* trigonal ordered Sn₀.₅Si₀.₅O₂ (P321, trigonal): rigid-ion Morse (force field) (remark: without LO-TO splitting) ω_max(Γ) 1046 cm^-1
* orthorhombic niobium manganese silicide (Nb₂MnSi₆) (C222, orthorhombic), +2% biaxial strain in the (001) plane: DFT (LDA) computed E_gap 0.0 eV
* monoclinic zirconium tritelluride (P2₁/m, monoclinic): r2SCAN+D3(BJ) volume per atom 29 A^3/atom [measured: volume = 28.95 Å³/atom (293 K, diffraction)]
* rhombohedral cadmium tin sulfide (CdSnS₂) (R3m, rhombohedral), -0.75% uniaxial strain along [1-100]: r2SCAN+rVV10 CBM effective mass 0.37 m0
* WMoS4, sheet, +2% biaxial strain in its plane: DFT-PBEsol ionisation energy 5.8 eV
* LaLuO3 (P3m1): DFT-PBEsol εs 21 [measured: LaLuO3 (perovskite, Pnma): static permittivity = 22 (single crystal)]
* tetragonal intermetallic CoCu₅ (P4/mmm, tetragonal): DFT-PBE volume per atom 12 A^3/atom
* monoclinic gallium aluminum nitride (GaAl₂N₃) (Cm, monoclinic), Cm order with 44% unlike pairs: DFT-PBEsol formation energy from the elements -1.2 eV per atom
* tetragonal Al₃As₂P (I-4m2, tetragonal): DFT-PBE εs 11
* hexagonal ordered W₀.₇₅Mo₀.₂₅O₂ (P-6m2, hexagonal): rVV10 elastic tensor component C33 67.45 GPa, elastic tensor component C44 11.94 GPa, Hill-averaged Poisson ratio 0.271
* tetragonal dimolybdenum boride: DFT-r2SCAN electronic DOS in a window of about ±0.2 eV centered on the Fermi energy 0.655 states/eV per atom
* monoclinic CrCuOS (Pm, monoclinic), +3.6% shear strain between [010] and [100]: DFT-PBE (remark: doubtful: the cell may not be fully relaxed) computed E_gap 0.7 eV
* orthorhombic gadolinium platinum germanide (Gd₃PtGe₂) (Pnma, orthorhombic): PBE+U formation energy from the elements -0.9 eV per atom
* ZnF2 (Pbcn): GLLB-SC (remark: doubtful) hole effective mass (harmonic mean over directions) 5.572 m0
* cubic Ca₆GeN₂Si (Fm-3m, cubic): DFT (LDA) electronic DOS in a window of about ±0.2 eV centered on the Fermi energy 0.796 states/eV per atom, polycrystalline shear modulus in the Voigt-Reuss-Hill approximation 44.28 GPa, E_Hill 109.0 GPa, elastic tensor component C11 123.0 GPa, elastic tensor component C12 39.80 GPa, elastic tensor component C44 46.14 GPa
* rhombohedral CN₄Zr₅ (R-3m, rhombohedral): DFT-PBE formation energy from the elements -1.6 eV per atom
* monoclinic Ge₂N₄Si (Cc, monoclinic): DFT-PBEsol frequency of the lowest Γ-point optical mode (negative values denote imaginary frequencies) 161.6 cm^-1, relative permittivity εr (electronic contribution, averaged over directions) 5.401, n_avg (long-wavelength limit, mean over directions) 2.324
* orthorhombic ClCsI₂Pb (Pmmm, orthorhombic): DFT-PBE bulk modulus B0 15 GPa
* orthorhombic intermetallic Mn₂CoNi (Pmmm, orthorhombic), +1.2% biaxial strain in the (010) plane: DFT-PBE (remark: doubtful: the average over energy may be far from the value at the Fermi level itself, and can even change the other way) electronic DOS in a window of about ±0.4 eV centered on the Fermi energy 1.276 states/eV per atom, DOS spin polarization near EF -7.86 %
* rhombohedral rubidium potassium tin oxide (RbKSn₂O₃) (R-3m, rhombohedral), -0.5% biaxial strain in the (0001) plane: SevenNet-0+D3(BJ) (machine-learned potential) strain energy per atom 0.321 meV per atom, mean in-plane stress (negative in compression) -0.488 GPa
* hexagonal diamond Si (P63/mmc), +2.4% uniaxial strain along [0001], other dimensions held: DFT-r2SCAN (remark: without LO-TO splitting) ω_max(Γ) 506 cm^-1 [measured: unstrained Si (4-layer polytype, P63/mmc): highest zone-centre phonon = 516 cm⁻¹ (powder, Raman at room temperature)]
* Li2TaNbO6 (R3), +1.6% biaxial strain in the (0001) plane: DFT (LDA) strain energy per atom 3.407 meV per atom, mean in-plane stress (negative in compression) 3.712 GPa
* orthorhombic scandium nickel silicide (Sc₄Ni₇Si₂) (Pbam, orthorhombic): DFT-PBE unit cell dimension a 6.281 Å, b 15.31 Å, c-axis length 3.796 Å
* PbZnSnSe4 (I-4), +2% uniaxial strain along [001], other dimensions held: DFT-r2SCAN strain energy per atom 1.372 meV per atom, tension-positive uniaxial stress 0.699 GPa
* cubic silver palladium germanide (AgPd₂Ge) (Fm-3m, cubic): PET-OMat-S (machine-learned potential) elastic tensor component C11 121.8 GPa, elastic tensor component C12 126.4 GPa, elastic tensor component C44 4.14 GPa
* trigonal ordered MoS₀.₅Se₁.₅ (P3m1, trigonal), -1.5% biaxial strain in the (0001) plane: DFT (LDA) volume per atom 18 A^3/atom
* In2O3 (P3121), -1% biaxial strain in the (11-20) plane: r2SCAN+rVV10 (remark: doubtful) hole effective mass (harmonic mean over directions) 1.966 m0
* tetragonal Co₁₀Fe₂Mn₂NiPd (I4/mmm, tetragonal), +2% biaxial strain in the (001) plane, other dimensions held: DFT-PBEsol average nearest-neighbor distance 2.481 Å, shortest Mn nearest-neighbour distance 2.465 Å, distance from manganese to the furthest atom in its first coordination sphere 2.543 Å
* 1T-SSeSn: HSE06@PBE computed smallest valence-to-conduction band gap at the same k-point 1.977 eV
* orthorhombic intermetallic Pt₂NiAg₂Cu₇ (Pmm2, orthorhombic): DFT (LDA) distance from platinum to the furthest atom in its first coordination sphere 2.706 Å
* ZrSi2O6 (C222): SCAN computed E_gap 5.4 eV
* orthorhombic Al₃NbRhRu₄Ti (Amm2, orthorhombic): PET-OMat-S (machine-learned potential) volume per atom 14 A^3/atom